First-principles data

DFT (PBEsol) gives Ba4SrTe5 (barium strontium telluride) (I4/mmm) a Debye temperature derived from elastic moduli of 180.9 K.

DFT (PBEsol) gives HfW4Se10 (P-3m1) a D(E) averaged from about 0.4 eV below to about 0.4 eV above EF of 0.442 states/eV per atom.

SevenNet-l3i5 (machine-learned potential) gives Co2SiGe2 (P-3m1) an atomic volume of 13 Å³/atom.

DFT-LDA gives GeSb (Fm-3m) a D(E) averaged from about 0.2 eV below to about 0.2 eV above EF of 0.482 states/eV per atom, an isotropically averaged Drude plasma energy of 11.17 eV and a direction-averaged resistivity scaling figure of merit (ρ0λ) of 6.133 10⁻¹⁶ Ω m².

DFT-LDA gives dizirconium carbide (Zr2C) (P-3m1) (keeping the Nb2C lattice) a D(E) averaged from about 0.2 eV below to about 0.2 eV above EF of 0.724 states/eV per atom and an average Fermi velocity of 3.556 10⁵ m/s.

DFT-LDA gives Zn3SnO (zinc tin oxide) (Pm-3m) a D(E) averaged from about 0.2 eV below to about 0.2 eV above EF of 0.382 states/eV per atom.

B1WC gives monocalcium aluminate (CaAl2O4) (P2_1/m) ([100] axis strained uniaxially by -1.2%) a theoretical minimum vertical band gap of 6.652 eV.

r²SCAN+D3(BJ) gives P3Cl (Cmc2_1) an atomic volume of 20 Å³/atom.

r2SCAN meta-GGA predicts that KLiCdSe2 (potassium lithium cadmium selenide) (I-4m2) has an electron band mass of 0.21 m₀.

r²SCAN+SOC predicts that intermetallic WTi (P4_2/mmc) has a D(E) averaged from about 0.2 eV below to about 0.2 eV above EF of 0.963 states/eV per atom.

HSE06 hybrid DFT predicts that monteponite (cadmium oxide) (ε_biax = -1.5% in the (110) plane) has a theoretical band gap Eg of 0.9 eV. Experimentally, unstrained CdO (Fm-3m) has an optical gap of 2.3 eV (direct).

MACE-MPA-0+D3(BJ) (machine-learned potential) gives Sc4O4I3Br (Cm) a modulus of rigidity (Hill average) of 21.41 GPa, an isotropic Young's modulus in the Voigt–Reuss–Hill (VRH) scheme of 53.64 GPa, an ω_max(Γ) of the simulation cell of 556.0 1/cm and a Poisson's ratio (Voigt–Reuss–Hill average) of 0.253.

GW (G0W0 from r²SCAN) predicts that YAl2CNO (R-3m) (on the lattice of ScAl2CNO) has a theoretical band gap Eg of 0.8 eV.

DFT (PBEsol) predicts that K3Cd2Cl7 (I4/mmm) has an electron band mass of 0.43 m₀.

DFT (PBEsol) gives intermetallic BaSrMg (Imma) a D(E) averaged from about 0.2 eV below to about 0.2 eV above EF of 1.396 states/eV per atom, a modulus of rigidity (Hill average) of 6.50 GPa, an isotropic Young's modulus in the Voigt–Reuss–Hill (VRH) scheme of 16.83 GPa, an isotropically averaged Drude plasma energy of 2.358 eV, a direction-averaged resistivity scaling figure of merit (ρ0λ) of 26.43 10⁻¹⁶ Ω m² and a Poisson's ratio (Voigt–Reuss–Hill average) of 0.295.

HSE06+D3 predicts that RuO4 (I-42m) (at 1.5 GPa) has a theoretical minimum vertical band gap of 3.846 eV.

SG4 gives KZrF5 (Immm) (-1.5% biaxial strain in the (001) plane) an atomic volume of 20 Å³/atom. In experiments on unstrained KZrF5 (P-1), the volume is 13.64 Å³/atom (293 K, diffraction).

PET-OMat-S (machine-learned potential) gives Y10PN (P2/m) (+3% biaxial strain in the (001) plane) a strain energy of 16.04 meV atom⁻¹ and an average in-plane stress (tensile positive) of 2.856 GPa.

HSE06 hybrid DFT gives Cu2AlBSe4 (I-4) ([001] axis strained uniaxially by -1.5%) an avg. transverse strain εT of 0.584 %.

r2SCAN meta-GGA predicts that NaPtO6I (P312) has a calculated density of 6.212 g/cm3, a mean nearest-neighbor separation of 1.976 Å, a cell length a of 5.168 Å, a c lattice constant of 5.096 Å and an average distance from the Na site to its 6 nearest neighbors of 2.402 Å.

WC gives ZrAl2 (P6/mmm) (-4.5% uniaxial strain along [1-100]) a D(E) averaged from about 0.2 eV below to about 0.2 eV above EF of 0.373 states/eV per atom and an average Fermi velocity of 6.417 10⁵ m/s.

r²SCANh+SOC predicts that BaSrLuBiO6 (F-43m) has a theoretical band gap Eg of 3.5 eV.

DFT-LDA gives intermetallic TaNi3Al2 (P4/mmm) a D(E) averaged from about 0.2 eV below to about 0.2 eV above EF of 0.632 states/eV per atom.

MACE-MPA-0 (machine-learned potential) gives CdHg2ZnTe3S (Pm) a modulus of rigidity (Hill average) of 14.49 GPa, an isotropic Young's modulus in the Voigt–Reuss–Hill (VRH) scheme of 38.47 GPa, an ω_max(Γ) of the simulation cell of 228.8 1/cm, an excess enthalpy over a mechanical mixture of Amm2 CdHg2ZnTe4 and Amm2 CdHg2ZnS4 of 25.61 meV atom⁻¹, a Poisson's ratio (Voigt–Reuss–Hill average) of 0.327 and a longitudinal wave velocity of the polycrystalline aggregate of 2.980 km s⁻¹.

GFN1-xTB (tight binding) gives Ga5NPAs3 (Cm) an atomic volume of 21 Å³/atom.

PET-OMat-S (machine-learned potential) predicts that Ta3ZrW2C3 (tantalum zirconium tungsten carbide) (P3m1) has a formation energy of -0.4 eV/atom.

HSE06 hybrid DFT predicts that intermetallic Ag6Ga (C2/m) has a formation energy of 0.0 eV/atom.

HLE16 predicts that zinc hexafluorozirconate (ZnZrF6) (R-3) ([0001] axis strained uniaxially by -1.6%) has a mean electronic dielectric constant ε∞ of 1.927, a polarization-averaged long-wavelength refractive index of 1.388 and a birefringence n∥ − n⊥ relative to the optic axis of -0.005.

DFT (PBEsol) gives lanthanum orthoantimonate (LaSbO4) (I4_1/a) a directional harmonic mean hole mass ⟨1/mh*⟩⁻¹ of 3.722 m₀, a modulus of rigidity (Hill average) of 28.73 GPa, an isotropic Young's modulus in the Voigt–Reuss–Hill (VRH) scheme of 79.86 GPa, a c11 of 197.1 GPa and a c12 of 119.8 GPa.

r2SCAN meta-GGA gives Al2SSe2 (Imm2) a static dielectric constant ε0 of 8.

GFN1-xTB (tight binding) gives In5Al3P8 (indium aluminum phosphide) (Cm) a modulus of rigidity (Hill average) of 28.72 GPa, an isotropic Young's modulus in the Voigt–Reuss–Hill (VRH) scheme of 75.62 GPa, a Poisson's ratio (Voigt–Reuss–Hill average) of 0.316, a Vickers hardness (empirical model) of 4.337 GPa, a longitudinal wave velocity of the polycrystalline aggregate of 5.267 km s⁻¹ and a polycrystalline transverse sound velocity of 2.730 km s⁻¹.

HSE06+D3(BJ) gives CdI2-type SiS2 (P-3m1) (+0.5% uniaxial strain along [11-20]) a theoretical band gap Eg of 2.2 eV.